| crystal | space group | case | method | remark | result | expt. |
|---|---|---|---|---|---|---|
| CaC2 | Cmcm | (001) surface, 11.9 Å film | rSCAN | doubtful: it includes the strain energy of another functional's geometry | surface energy 1.04 J/m2 | - |
| In2GaAlO6 | R-3 | - | SevenNet-0+D3(BJ) (machine-learned potential) | - | energy of formation -2.02 eV/atom | - |
| InGaAsP | Pmm2 | neutral Ga vacancy (site 2 of 3), 24-atom cell, from the pure elements | DFT-PBEsol | - | defect formation energy 3.80 eV | - |
| zinc-blende InSb | F-43m | - | DFT (LDA) | - | volume 33.7 Å³/atom | volume = 33.85 Å³/atom (diffraction) |
| pyrite palladium diselenide | - | - | SevenNet-0 (machine-learned potential) | - | volume 20.3 Å³/atom | PdSe2 (Pbca): volume = 21.20 Å³/atom (diffraction) |
| Zn2PI | R3m | - | DFT (LDA) | - | computed band gap 0.67 eV | - |
| α-diniobium carbide | Pnma | - | DFT-r2SCAN | - | lattice constant a 10.97 Å; lattice constant b 3.091 Å; lattice constant c 4.975 Å; density 7.787 g/cm³; mean distance to the nearest neighbour 2.179 Å; shortest distance between two atoms 2.179 Å | Nb2C (phase not stated): density = 7.8 g/cm³ |
| PdNiAl3 | P3m1 | (11-20) surface, slab thickness = 4.1 Å | DFT (LDA) | - | mean distance to the nearest neighbour 2.437 Å; distance between the film's outermost nuclei 2.166 Å; shortest distance between two atoms 2.395 Å | - |